Computed values

## orthorhombic Ge3Sr2 (Cmcm)
r2SCAN meta-GGA results
volumetric mass density: 4.80 g/cm3
E_compound − E_competing phases: 58 meV/atom
cohesive energy Ec: 3.62 eV per atom
D(EF): 0.43 per eV per atom

## C49-Si2Ti, gap: HSE06, wavelength: 193, period: 100, width: 30, height: 150
Meep, on r²SCAN results
extinction ratio of the wire-grid polariser at a wavelength of 193 nm: 23.1 dB
wire-grid polarizer transmittance at 193 nm: 41 %

## alpha-O8P2Sr3 (R-3m), gap: HSE06, wavelength: 589, thickness: 500
r2SCAN meta-GGA results
computed EP at the smallest direct gap: 0.04 eV

## monoclinic CuPt2Se4 (P2/m), temperature: 300, mass of: Cu, mass: 200.0
Boltzmann equation in r²SCAN+rVV10, with Cu's mass set to 200 results
remark: without scattering by electrons
Tr(κph)/3 at room temperature from the phonon Boltzmann equation at the r2SCAN level, with one atomic species assigned a different mass: 5.14 W m⁻¹ K⁻¹
r2SCAN Boltzmann-transport lattice thermal conductivity κl along the best-conducting direction at room temperature after mass substitution on one element: 5.45 W m⁻¹ K⁻¹
κ_lat along the lowest-conductivity axis (T = 300 K, BTE, r²SCAN, mass of one atomic species changed): 4.51 W m⁻¹ K⁻¹
lattice thermal conductivity anisotropy κ_max/κ_min at room temperature with one element's mass changed (BTE, r2SCAN): 1.21
mean phonon thermal conductivity of the isotopically pure crystal at room temperature from the Boltzmann transport equation in r2SCAN, with the mass of one element altered: 5.22 W m⁻¹ K⁻¹
lattice thermal conductivity along the a axis at room temperature from the Boltzmann transport equation in r2SCAN with the atomic mass of one element changed: 5.31 W m⁻¹ K⁻¹

## B2 CoFe (Pm-3m)
phonons alone in PBEsol, with the spins held in order, at 300 K results
phonon-limited electron mean free path at room temperature: 59.9 nm
electron-phonon resistivity ρe-ph at room temperature: 2.44 μΩ cm
observed: CoFe (phase not stated): resistivity = 7 μΩ cm (298 K, V-free equiatomic alloy)

## monoclinic Na4P2S6 (C2/m)
HSE06 hybrid DFT results
ΔEf: -0.9 eV per atom

## bixbyite La2O3
r2SCAN meta-GGA results
K0: 119 GPa
observed: La2O3 (P-3m1): bulk modulus = 102 GPa (powder, high-pressure X-ray diffraction)

## Na3Ba2Si2 (Cmmm)
r2SCAN meta-GGA results
atomic volume: 36 Å^3/atom

## NdMgNi4 (F-43m)
r2SCAN meta-GGA results
remark: 4f moments left out
largest site-resolved magnetic moment: 0.22 μ_B
μ0M: 0.09 T
magnitude of the spin polarisation P at the Fermi energy: 49 %
energy of the lowest non-ferromagnetic order relative to the ferromagnetic state: 6 meV per magnetic atom

## monoclinic BiCa2MnO6 (P2_1/c)
HSE06 hybrid DFT results
computed band-gap energy: 1.0 eV

## perovskite CrO3Y
r2SCAN meta-GGA results
atomic volume: 11 Å^3/atom

## hexagonal Br3Mo (P6_3/mcm), (10-10) face
r²SCAN+U+rVV10 results
surface energy per unit area: 0.1 J/m^2

## orthorhombic Sc7Si2Te2 (Imm2)
r²SCAN+rVV10 results
volumetric mass density: 4.30 g/cm3
E_compound − E_competing phases: 36 meV/atom
cohesive energy Ec: 4.90 eV per atom
D(EF): 0.622 per eV per atom

## orthorhombic Cu4Ho3Sn4 (Immm)
r2SCAN meta-GGA results
atomic volume: 20 Å^3/atom

## cubic MnNi7 (Fm-3m)
r2SCAN meta-GGA results
K0: 204 GPa

## orthorhombic C2Cl4F2 (Pnma)
r²SCAN+D4 results
magnetic moment: 0.0 μ_B/atom

## hexagonal Cu5Ge (P-62m)
r²SCAN, from the optical spectrum results
intraband plasma frequency: 7.26 eV

## rhombohedral ordered ZnSe0.8S0.2 (R3m), temperature: 900, carriers: holes, doping: 19
r2SCAN meta-GGA results
AMSET-calculated p-type mobility at 900 K along the axis with the second-highest mobility: 8 cm² V⁻¹ s⁻¹
polar optical phonon (POP) fraction of intrinsic hole scattering at 900 K: 96 %
1/τ_POP (holes, pure crystal, 900 K): 244.8 per ps
hole mobility at p = 10¹⁹ cm⁻³ and 900 K (AMSET): 5 cm² V⁻¹ s⁻¹
electrical conductivity σ computed with AMSET for 10¹⁹ cm⁻³ hole doping at 900 K: 8 S/cm
p-type PF_max (AMSET, best axis, 900 K): 12.7 μW/(cm K²)

## trigonal IrN2Rb2 (P-3m1)
r2SCAN meta-GGA results
highest zone-centre vibrational wavenumber excluding the longitudinal-optical (LO) shift: 1677 cm-1
lowest optic-mode frequency ω_opt,min: 40 cm-1
root-mean-square vibrational frequency: 501 cm-1

## tetragonal Ba2ClInO3 (P4/nmm)
r²SCAN+rVV10 results
volumetric mass density: 5.90 g/cm3
E_compound − E_competing phases: -32 meV/atom
cohesive energy Ec: 5.09 eV per atom

## hexagonal AlS (P6_3/mmc)
a model fitted to full electron-phonon transport (PBEsol, on bands fitted to HSE06's) results
maximum p-type power factor (direction-averaged, from a model fitted to full matrix elements): 12 μW/(cm K²)

## orthorhombic GaSc2Sn3 (Amm2), (015) face
r2SCAN meta-GGA results
surface energy per unit area: 0.8 J/m^2

## orthorhombic GeNi2O4 (Pnma)
r²SCAN+U results
ΔEf: -1.5 eV per atom

## La2OS2 (P21/c)
r2SCAN meta-GGA results
ion-clamped dielectric constant (r²SCAN): 5.74